Simulation summary

LDA predicts that AuCuSn2 (No. 156) (-1% uniaxial strain along [0001]) has an electronic density of states near the Fermi level (within about 0.4 eV) of 0.319 states/eV per atom and a stress along the uniaxial loading direction (positive for tension) of -1.717 GPa.
PBE gives α-tin (No. 227) a volume of 37.2 Å3/atom. Measurements on Sn (Fd-3m) find a volume of 34.19 Å³/atom (diffraction).
LDA predicts that CuCoPtNi (No. 47) (+1.5% biaxial strain in the (100) plane) has a lattice parameter a of 3.496 angstrom, a b of 3.646 angstrom, a c of 3.669 angstrom, a ρ of 13.36 g cm⁻³, an average nearest-neighbor distance ⟨d_NN⟩ of 2.526 angstrom and a distance from nickel to the closest atom in its first coordination shell of 2.526 angstrom.
r²SCAN+rVV10 gives BiSbTe3 (Cm) (remark: doubtful: it includes the strain energy of another functional's geometry) an E − E(P2/m ordering) of 1.514 meV/atom.
TPSS predicts that In5AlAs6 (Immm) (on the lattice of In5AlSb6) has a calculated electronic band gap of 0.00 eV.
LDA predicts that Cs2HgGeBr6 (No. 123) has an electronic density of states near the Fermi level (within about 0.4 eV) of 0.072 states/eV per atom.
LDA gives Ni3Ag3Sn2 (No. 25) an electronic density of states near the Fermi level (within about 0.2 eV) of 0.580 states/eV per atom.
PBE+D3(BJ) gives TaWMo2Se8 (No. 25) (+2% biaxial strain in the (010) plane) a strain energy of 10.28 meV/atom and a direction-averaged in-plane stress σ_ip (positive for tension) of 4.052 GPa.
PET-OMat-S (machine-learned potential) gives ordered Mg0.75Cd0.25S (No. 221) a ΔE_f of -1.18 eV atom⁻¹.
r2SCAN gives L12 Pd3Au an electronic density of states near the Fermi level (within about 0.2 eV) of 1.111 states/eV per atom and a Fermi velocity averaged over the Fermi surface of 3.204 10⁵ m/s.
LDA gives ordered Mg0.75Zn0.25O (No. 123) a single-crystal elastic constant C33 of 317.5 GPa, a single-crystal elastic constant C44 of 134.9 GPa, a polycrystalline Poisson's ratio ν (Hill average) of 0.209, a longitudinal sound velocity v_l (polycrystalline) of 8.570 km s⁻¹, a polycrystalline transverse sound velocity of 5.197 km s⁻¹ and a Debye temperature derived from elastic moduli of 815.6 K.
PBE gives Fe5B2Si (No. 140) (-2.4% biaxial strain in the (001) plane, other dimensions held) an average nearest-neighbor distance ⟨d_NN⟩ of 2.073 angstrom, a distance from silicon to the closest atom in its first coordination shell of 2.315 angstrom and a longest Si bond length in the first coordination shell of 2.575 angstrom.
MACE-MPA-0+D3(BJ) (machine-learned potential) predicts that γ-silicon nitride (No. 227) has a volume of 8.4 Å3/atom. In experiments on Si3N4 (P63/m), the volume is 10.39 Å³/atom (150 K, diffraction).
vdW-DF-cx predicts that PbGe2Te3 (No. 71) has a volume of 29.4 Å3/atom.
r2SCAN gives CrMnSbO6 (No. 102) a magnetic moment of 0.00 μB/atom.
PBE+D3(BJ) predicts that NbMoS2Se2 (No. 156) (+0.8% biaxial strain in the (0001) plane) has a lattice parameter a of 3.313 angstrom, a c of 12.27 angstrom, a ρ of 5.850 g cm⁻³, an average nearest-neighbor distance ⟨d_NN⟩ of 2.481 angstrom, a distance from selenium to the closest atom in its first coordination shell of 2.544 angstrom and a longest Se bond length in the first coordination shell of 2.589 angstrom.
PBEsol predicts that SiGe (Imm2) has an electron effective mass m* of 0.26 m₀.
LDA gives BAlPSb (P3m1) an electronic density of states near the Fermi level (within about 0.2 eV) of 0.350 states/eV per atom and a Fermi velocity averaged over the Fermi surface of 8.652 10⁵ m/s.
PBE+D3(BJ) gives CdSnO2 (No. 129) a volume of 16.2 Å3/atom.
r2SCAN gives HfOs2 (No. 194) (+0.75% uniaxial strain along [11-20]) an electronic density of states near the Fermi level (within about 0.4 eV) of 0.833 states/eV per atom, a strain energy of 0.934 meV/atom and a stress along the uniaxial loading direction (positive for tension) of 2.333 GPa.
PBE gives cubic perovskite YAlO3 (Pm-3m) (at 2 GPa) a volume of 10.1 Å3/atom. Experimentally, YAlO3 (P63/mmc) at ambient pressure has a volume of 12.34 Å³/atom (diffraction).
r2SCAN gives epsilon-iron monosilicide (remark: without LO-TO splitting) a highest-frequency Γ mode without LO–TO splitting of 489 cm^-1. As measured, it has a highest zone-centre phonon of 454 cm⁻¹ (cubic B20, single crystal, 4 K, far-infrared reflectivity).
r²SCAN+D4 gives wurtzite AlAs (P63mc) (-1.2% uniaxial strain along [11-20]) a calculated direct band gap of 2.333 eV. In experiments on unstrained AlAs (F-43m), the smallest direct gap is 2.9 eV (300 K).
PBEsol gives Mo3Fe3GaGe (No. 6) a magnetic moment of 0.77 μB/atom.